chalcopyrite CuGaSe2 (space group I-42d) was studied in a photovoltaic cell's simulation (drift-diffusion, with HSE06's gap and AMSET on r2SCAN's bands), where its η$_{PV}$ (520 nm laser illumination) equals 33.5 %, its fill factor (FF) under a 520 nm laser equals 83 %, its short-circuit current density J$_{sc}$ normalized to laser irradiance at 520 nm equals 401 mA/W and its open-circuit voltage (V$_{OC}$) at a laser wavelength of 520 nm equals 1.00 V.
Within DFT-r2SCAN, Co$_{3}$Ga$_{2}$ (space group P4/mmm, tetragonal) (remark: the magnetic order is undecided) is found to have a maximum magnetic moment on an individual atom of 2.19 Bohr magnetons, a saturation magnetisation μ_0M_s of 0.49 T, an abs((N_↑ − N_↓)/(N_↑ + N_↓)) at E$_{F}$ of 30 % and a lowest energy among non-FM spin configurations, referenced to FM of 73 meV per magnetic atom.
In the lab, SrO (Fm-3m) shows a volume of 17.01 Å³/atom (diffraction). rock-salt SrO (space group Fm-3m) was studied in SCAN, where its volume equals 17 Å^3/atom.
the lead cerium vanadium oxide PbCeV2O8 (space group No. 119) was studied in r2SCAN+U+rVV10, where its density ρ equals 5.54 g/cm3 and its energy above the convex hull of competing phases equals 3 meV atom⁻¹.
Within DFT-r2SCAN, the (310) surface of tetragonal calcium titanium trioxide (space group I4/mcm, tetragonal) is found to have a surface energy σ of 1.3 J/m2.
The (061) surface of Th$_{2}$Cu$_{2}$Sn (space group Cmmm, orthorhombic) was studied in r2SCAN+rVV10, where its surface energy σ equals 1.5 J/m2.
X2 phase yttrium oxyorthosilicate was studied in diffusion Monte Carlo on cohesion (with LDA's fixed nodes), where its DMC atomization energy per atom equals 7.15 eV per atom.
GaTeCl (space group Pnnm, orthorhombic) was studied in derived from the Wannier-Mott model (on r2SCAN's masses and permittivity) and from G0W0@r2SCAN, where its ratio of the binding energy E$_{b}$ of the lowest singlet exciton to the smallest direct G0W0 quasiparticle gap equals 2.3 %.
Na$_{2}$SrSiS$_{4}$ (space group I$\bar{4}$2m, tetragonal) was studied in DFT-r2SCAN, where its ΔE$_{f}$ equals -1.5 eV per atom.
BaCo5As3 (space group Cmcm) was studied in DFT-r2SCAN, where its density ρ equals 7.69 g/cm3, its energy above the convex hull of competing phases equals 92 meV atom⁻¹, its cohesive energy equals 4.11 eV per atom and its density of states at the Fermi energy equals 0.50 per eV per atom.
ilmenite-type CuVO3 (space group R-3) was studied in r2SCAN+U, where its density ρ equals 5.35 g/cm3 and its energy above the convex hull of competing phases equals 15 meV atom⁻¹.
Measurements on ThP (Fm-3m) find a volume of 24.80 Å³/atom (diffraction). ThP (space group Fm-3m) was studied in the RPA on the volume (on r2SCAN's orbitals), where its volume in the random-phase approximation equals 24.69 Å^3/atom.
Within r2SCAN+DMFT at 600 K with a fixed double counting, Ti$_{3}$IrO (space group Cmcm, orthorhombic) is found to have a smaller of the magnetic-ion shares of the valence and conduction band edge states in DMFT, taken as 0 when no gap exists or a wide band sets it of 0.00 %.
Within DFT-r2SCAN, TiTaC$_{2}$ (space group R$\bar{3}$m, rhombohedral) is found to have a bulk modulus B$_{0}$ of 298 GPa.
Within DFT-HSE06, Sr$_{4}$Zr$_{3}$O$_{10}$ (space group I4/mmm, tetragonal) is found to have a calculated bandgap of 4.8 eV.
When LaGe2 (I41/amd) is measured, the density is 7.059 g/cm³ (α-ThSi2 type, pycnometric). alpha-ThSi2-type lanthanum digermanide (space group I4$_{1}$/amd, tetragonal) was studied in DFT-r2SCAN, where its density ρ equals 6.52 g/cm3, its energy above the convex hull of competing phases equals 16 meV atom⁻¹, its cohesive energy equals 4.64 eV per atom and its density of states at the Fermi energy equals 0.39 per eV per atom.
Within DFT-r2SCAN, Pr$_{2}$Fe$_{3}$CoGe$_{4}$ (space group P$\bar{4}$m2, tetragonal) (remark: 4f moments left out; the magnetic order is undecided) is found to have a maximum magnetic moment on an individual atom of 2.74 Bohr magnetons, a saturation magnetisation μ_0M_s of 0.00 T, an abs((N_↑ − N_↓)/(N_↑ + N_↓)) at E$_{F}$ of 0.00 % and a lowest energy among non-FM spin configurations, referenced to FM of -2 meV per magnetic atom.
Within r2SCAN+U, Fe$_{17}$O$_{18}$ (space group P$\bar{1}$, triclinic) is found to have a ΔE$_{f}$ of -1.5 eV per atom.
TiTaSi (space group Fddd, orthorhombic) was studied in DFT-r2SCAN, where its shear modulus equals 126.1 GPa and its Young's modulus equals 310 GPa.
Within DFT-r2SCAN, the (001) surface of BaNi$_{8}$As$_{4}$ (space group I4/m, tetragonal) (spin-paired calculation) is found to have a workfunction of 4.0 eV.
KLi$_{2}$FeO$_{3}$ (space group Cmcm, orthorhombic) was studied in r2SCAN+U, where its ΔE$_{f}$ equals -1.8 eV per atom.
ScCu$_{2}$P$_{2}$ (space group P$\bar{3}$m1, trigonal) was studied in DFT-r2SCAN, where its ΔE$_{f}$ equals -0.8 eV per atom.
Within DFT-r2SCAN, the (001) surface of NaLuTi$_{2}$O$_{6}$ (space group Pmn2$_{1}$, orthorhombic) is found to have a surface energy σ of 1.2 J/m2.
TiP (space group I41md) was studied in DFT-r2SCAN (remark: the magnetic order is undecided), where its maximum magnetic moment on an individual atom equals 0.49 Bohr magnetons, its saturation magnetisation μ_0M_s equals 0.28 T, its abs((N_↑ − N_↓)/(N_↑ + N_↓)) at E$_{F}$ equals 9 % and its lowest energy among non-FM spin configurations, referenced to FM equals 1.6 meV per magnetic atom.